crystal  symmetry  case  functional  remark  result  experimental value
SrMg2SbBi  Cm  -  GW (G₀W₀@PBE)  -  theoretical energy band gap 1.3 eV  -
tetragonal TiNi5Si  P4/mmm, No. 123  -  r2SCAN meta-GGA  -  lattice constant a 3.625 Å; c-axis lattice parameter 6.237 Å  -
IrIn3  Pnma  (100) surface, 3.7 Å film  r2SCAN meta-GGA  -  mean nearest-neighbour distance 2.660 Å; z_max − z_min of the slab's atomic positions 3.288 Å; min. internuclear distance 2.657 Å  -
(10-10)-oriented hexagonal ScNi3Ga2 surface  P6_3/mmc, No. 194  slab thickness = 7.0 Å  r2SCAN meta-GGA  -  surface energy γ 2.0 J m-2  -
hexagonal Ni6In2BiSb  P-6m2, No. 187  neutral carbon interstitial defect (C_{i}), periodic cell with 30 atoms  DFT-LDA  -  average DOS within approximately ±0.4 eV of the Fermi level 0.583 states/eV per atom  -
monoclinic Sr2In3Bi2  C2/m, No. 12  -  N12  doubtful: it includes the strain energy of another functional's geometry  ΔEf -0.3 eV atom⁻¹  -
orthorhombic AgAlO2  Pna2_1, No. 33  selenium-for-silver substitution (SeAg), sublattice concentration 1/8  HSE06 hybrid DFT  -  theoretical largest gap near EF 1.533 eV; theoretical E_gap (HOMO-LUMO) 1.533 eV; total spin magnetic moment of the cell 1 Bohr magnetons; highest spin magnetic moment among all atomic sites 0.390 Bohr magnetons  undoped AgAlO2 (Pna21): band gap = 2.95 eV (powder)
monoclinic PdNi7Ge2Si6  Pm, No. 6  -  r2SCAN meta-GGA  -  lattice constant a 7.730 Å; cell length b 3.380 Å; c-axis lattice parameter 7.766 Å  -